Calculated properties

orthorhombic zinc silicon nitride (010), slab thickness = 15.6 Å / DFT (LDA) / E_vac − E_VBM: 6.3 eV
Ta3S4 (C2/m, no. 12) / DFT-PBE / cell length a: 13.58 angstrom / b: 3.244 angstrom / cell parameter along the c axis: 6.078 angstrom / theoretical density: 9.092 g/cm^3 / nearest-neighbor distance averaged over all atoms: 2.482 angstrom / angle between the a and c axes of the conventional cell: 113.8 °
HfTi2N3 (P-3m1, no. 164) / DFT-PBE / cell length a: 3.094 angstrom / cell parameter along the c axis: 7.486 angstrom / theoretical density: 8.463 g/cm^3 / nearest-neighbor distance averaged over all atoms: 2.166 angstrom / shortest interatomic distance: 2.138 angstrom
AuCuSn2 (R3, no. 146) / TPSS (remark: doubtful: it includes the strain energy of another functional's geometry) / heat of formation: -0.1 eV/atom
MgV2O6 (C2/m), (110) surface, 13.0 Å film / LDA+U / E_vac − E_VBM: 7.5 eV
BiScSTe2, nanosheet / DFT-PBE / calculated width of the largest electronic gap close to EF: 0.983 eV / calculated occupied-unoccupied gap: 0.983 eV
Hf2ZrCN (R3m, no. 160), B_N, 1 out of 7 / LAK (remark: doubtful: the average over energy may be far from the value at the Fermi level itself, and can even change the other way) / mean density of states in a window of roughly ±0.4 eV centred on EF: 0.450 states/eV per atom
6H-silicon carbide, Al_Si (site 1 of 3), 1 out of 24 / DFT-PBEsol / cell length a: 3.084 angstrom / cell parameter along the c axis: 15.18 angstrom / average of the 4 shortest interatomic distances from the doping site: 1.977 angstrom / relative change in mean atomic volume: 0.670 %
Nb2CP (P63/mmc), (11-20) surface, 6.5 Å film / DFT-PBEsol / surface energy per unit area: 2.8 J m⁻²
Zr3NbC4 (11-20) (R-3m, no. 166), slab thickness = 4.9 Å / DFT-PBE / surface energy per unit area: 3.2 J m⁻²
TaNbW2Te8 (Pm) / DFT-r2SCAN / mean density of states in a window of roughly ±0.4 eV centred on EF: 0.346 states/eV per atom
Zn2SSe (P-4m2), P substituting for Se, under -0.8% of biaxial strain in the (001) plane, 1 in 8 / DFT-PBEsol / cell length a: 3.857 angstrom / cell parameter along the c axis: 5.518 angstrom / average of the 4 shortest interatomic distances from the doping site: 2.287 angstrom / relative change in mean atomic volume: -0.592 %
HfTi3O8 (P-4m2, no. 115) / LDA+U / calculated E_gap: 2.6 eV
TaNbC2 (R-3m), (11-20) surface, 9.4 Å film / DFT-PBEsol (remark: doubtful) / mean density of states in a window of roughly ±0.2 eV centred on EF: 0.388 states/eV per atom
AuGaAl (R-3m), (11-20) surface, 8.5 Å film / DFT-PBE (remark: doubtful: it includes the strain energy of another functional's geometry) / surface energy per unit area: 0.9 J m⁻²
CuAl2-type chromium diantimonide / DFT-PBE / mean density of states in a window of roughly ±0.2 eV centred on EF: 0.541 states/eV per atom / near-EF spin polarization: 34.80 % / largest local magnetic moment (spin contribution): 2.084 μB [measured: CrSb2 (Pnnm): ordered moment 1.94 μB (for Cr, by neutron diffraction)]
ZnCdIn4O8 (F-43m, no. 216) / BLYP / me*: 0.17 m₀
Al3In2GaSe6, nanosheet / optB86b-vdW (remark: doubtful: it includes the strain energy of another functional's geometry) / E_mix (reference: In5GaSe6 and Al5GaSe6 sheets of the same type): -12.23 meV atom⁻¹
HfZrO4 (P21), (100) surface, 10.1 Å film / DFT-PBEsol / surface energy per unit area: 1.7 J m⁻²
calcium hydride fluoride (110) (F-43m, no. 216), slab thickness = 11.5 Å / DFT-HSE06 / calculated direct gap Eg,dir: 5.153 eV
Hf3Ti2N5 (R-3m, no. 166) / DFT-PBEsol / mean density of states in a window of roughly ±0.4 eV centred on EF: 0.342 states/eV per atom
Bi2Sb2Te5Se (010) (Cm, no. 8), slab thickness = 8.6 Å / DFT-PBE / electron affinity: 4.0 eV
TiNiSi2 (Pmn21, no. 31) / revPBE / mean density of states in a window of roughly ±0.2 eV centred on EF: 0.369 states/eV per atom
Ga5AlN3P3 (P3m1, no. 156), O_N (next to 3 Al and 1 Ga), 1 out of 9 / PBE+D4 (remark: doubtful: it includes the strain energy of another functional's geometry) / energy of substitution: -1.5 eV